Compound & Space group & System & measured & Functional & Result \\
\hline
GaSi2Se(10-11) slab & P-3m1, #164 & - & - & r²SCAN+rVV10 & specific surface energy 1.20 J/m2 \\
YAlN2 & I-42d, #122 & - & - & r2SCAN & D_calc 4.69 g/cm3; formation energy with respect to competing phases 257 meV per atom; energy of cohesion 5.86 eV/atom \\
Fe7Ga5Al19 & R-3, #148 & - & - & r2SCAN & compression modulus 133 GPa \\
Cs3Ca2Mo2O8(AsO4) & C2/c & - & - & r2SCAN & compression modulus 44 GPa \\
tellurium pentoxide & P2_1, #4 & - & density 5.69 g/cm³ & HSE06 & calculated direct gap E_g^dir 3.36 eV; D_calc 5.51 g/cm3; formation energy with respect to competing phases -13 meV per atom \\
CuAu-I ordered InGaAs2(112) slab & P-4m2, #115 & - & - & r²SCAN+rVV10 & specific surface energy 0.74 J/m2 \\
strontium tin oxide(130) slab & Cmcm, #63 & - & SrSnO3 (Pnma): ionisation energy 7.923 eV (film, 11 nm, in situ UPS) & r2SCAN & IP 4.65 eV \\
CsNd2Br7 & Cmc2_1, #36 & - & - & r2SCAN & atomic volume 37.4 Å³/atom \\
Mg13Cr3S16 & Im-3, #204 & - & - & HSE06 & calculated bandgap 1.27 eV \\
Mg2GaTi9N12 & P-3m1 & - & - & r2SCAN & compression modulus 272 GPa \\
Tl2Cd3Te4 & Ibam & - & - & r2SCAN & formation energy from the elements -0.44 eV/atom \\
CdAl2SiP4 & I-42m, #121 & temperature: 300 & - & r²SCAN+rVV10 & phonon thermal conductivity along the c axis at 300 K from r2SCAN Boltzmann transport calculations 21.89 W/(m·K) \\